With PBEsol+DMFT, we obtain for neutral H_i in LaCoNi (space group P-6m2) (24-site supercell) a largest lasting moment of a d shell in the paramagnet of 0.402 μB and a largest instantaneous moment of a d shell of 1.491 μB. Calculations on the (101) surface of Sr2Cu (space group I4/mmm) (slab thickness = 11.0 Å) with HISS yield a work function of 2.62 eV. Calculations on a neutral O vacancy (next to 1 Cd and 3 Sc) in Sc4CdZnO8 (space group F-43m) (28-atom cell) with DFT-LDA yield a calculated widest gap near the Fermi level of 1.585 eV and a calculated gap between filled and empty levels of 1.585 eV. Calculations on Hf2WAlGa2 (space group C2/m) with DFT-LDA yield a calculated band gap of 0.00 eV. Calculations on Al_Si in CaZn2Si2 (space group I4/mmm) (1/10 substitution) with r2SCAN+SOC (remark: doubtful: it includes the strain energy of another functional's geometry) yield a substitution energy of 0.00 eV. With r²SCAN, we obtain for the (110) surface of TiNb (space group Pm-3m) (slab thickness = 13.7 Å) a mean distance to the nearest neighbour of 2.742 Å, a distance between the film's outermost nuclei of 11.40 Å and a shortest distance between two atoms of 2.672 Å. With TM, we obtain for the (100) surface of Ti2PdNi2 (space group P4/mbm) (slab thickness = 10.1 Å) a work function of 4.05 eV. Calculations on MgIn2AlSn2 (space group Ibam) with r²SCAN yield a calculated band gap of 0.00 eV. With HISS, we obtain for the (001) surface of Ti3CN2 (space group Cmcm) (slab thickness = 8.5 Å) a calculated band gap of 0.00 eV. With DFT-LDA, we obtain for BaIr8P4 (space group I4/m) (remark: doubtful: it includes the strain energy of another functional's geometry) an energy of formation of -0.51 eV per atom. With GGA-PBEsol, we obtain for the (110) surface of HfZrSi2 (space group P4/mmm) (slab thickness = 5.3 Å) a calculated band gap of 0.00 eV. Calculations on the (11-20) surface of Cd4ZnS4Te (space group R3m) (slab thickness = 6.2 Å) with vdW-DF-cx yield an electron affinity of 3.82 eV. With r²SCAN, we obtain for Ra2SrCd6As6 (space group P-31m) a hole mass (harmonic mean over directions) of 0.111 m_e and an energy of mixing from RaCd2As2 and SrCd2As2 in the P-3m1 structure of 11.22 meV/atom. Calculations on the (100) surface of AuAsO4 (space group I-4) (slab thickness = 12.1 Å) with TASK yield an ionization potential of 8.20 eV. In the lab, undoped CuGaO2 (R-3m) shows a band gap of 2.55 eV (powder, optical absorption). Calculations on Ag substituting for Cu in delafossite CuGaO2 (space group R-3m) (14.3% Ag) with r²SCAN yield a calculated widest gap near the Fermi level of 1.214 eV and a calculated gap between filled and empty levels of 1.214 eV. Calculations on Cd_In (6-fold site) in In3S4 (space group I41/amd) (1/12 substitution) with r²SCAN yield a mean distance from the doped site to its 6 nearest neighbours of 2.707 Å and a change in volume per atom of -0.613 %. When EuGa4 (I4/mmm) is measured, the saturation moment per atom is 1.38 μB (single crystal, in a saturating field, saturation magnetization). With GGA-PBEsol, we obtain for EuGa4 (space group I4/mmm) a net moment of 1.37 μB per atom. Calculations on CaRh2Ge2 (space group P4/nmm) with PET-OMat-S (machine-learned potential) yield an elastic constant C44 of 36.92 GPa, a Poisson's ratio (Hill average) of 0.359, a longitudinal speed of sound in a polycrystal of 4.752 km/s, a transverse speed of sound in a polycrystal of 2.230 km/s and an elastic Debye temperature of 283.6 K. With DFT-LDA, we obtain for neutral Vac_Si (site 3 of 6) in Si5C (space group P-4m2) (carbon-rich, 48 atoms/cell) (remark: doubtful: it includes the strain energy of another functional's geometry) a defect formation energy of 2.64 eV. With rev-vdW-DF2, we obtain for a 2D form of N2SI2 (space group P21/c) (1-layer) a hole mass (harmonic mean over directions) of 0.737 m_e. With r²SCAN, we obtain for the (010) surface of NaAlSe2 (space group C2/c) (slab thickness = 8.8 Å) a surface energy of 0.15 J/m². With r2SCAN+rVV10, we obtain for Ge_Al in NbCo3Ni3Al (space group Amm2) (1/4 substitution) a density of states within about 0.4 eV of the Fermi level of 0.701 states/eV per atom, a spin polarisation near the Fermi level of -42.65 %, a net spin moment of the cell of 15.1 μB and a largest spin moment on one atom of 1.422 μB. Calculations on the (001) surface of MgYPd (space group Pnma) (slab thickness = 12.8 Å) with GGA-PBEsol yield a surface energy of 1.27 J/m². With r²SCAN, we obtain for a neutral Zr vacancy (site 2 of 2) in Zr4TiIn5 (space group P4/mmm) (40-atom cell) a mean outward shift of the defect site's first shell of neighbours of -0.046 Å and a largest shift of a host atom of 0.092 Å. With r2SCAN+rVV10, we obtain for a 2D form of CrSCl (space group P3m1) (3-layer slab) (remark: doubtful) an electron affinity of 6.38 eV. Calculations on neutral C_i in Ca2Zn3GaGe4 (space group P-4m2) (pure-element reservoirs, 30-atom supercell) with MACE-MPA-0 (machine-learned potential) yield a defect formation energy of 2.37 eV. Calculations on Ir_Co (site 1 of 8) in NbVCo2Ge2 (space group Pm) (1/16 substitution) with HSE (remark: doubtful: it includes the strain energy of another functional's geometry) yield a substitution energy of -0.64 eV. With r2SCAN+D4, we obtain for the (010) surface of monoclinic Ba2BiSbO6 (slab thickness = 12.0 Å) (remark: doubtful: it includes the strain energy of another functional's geometry) a surface energy of 1.02 J/m². When CdTe (F-43m) is measured, the density is 5.86 g/cm³ (300 K). With HSE, we obtain for CdTe (space group Pnma) a lattice constant a of 7.521 Å, a lattice constant b of 4.814 Å, a lattice constant c of 8.045 Å, a density of 5.474 g/cm³, a mean distance to the nearest neighbour of 2.814 Å and a shortest distance between two atoms of 2.814 Å. With r²SCAN, we obtain for a neutral Hf vacancy (next to 3 N) in Hf8Ga2C3N3 (space group P-3m1) (48-atom cell, from the pure elements) a defect formation energy of 2.83 eV. With HISS, we obtain for Zr_Hf in HfTi4C5 (space group R-3m) (1/4 substitution) a density of states within about 0.4 eV of the Fermi level of 0.086 states/eV per atom. Calculations on Sn2PtS6 (space group R-3) with r2SCAN+rVV10 (remark: doubtful: it includes the strain energy of another functional's geometry) yield an energy of formation of -0.60 eV per atom.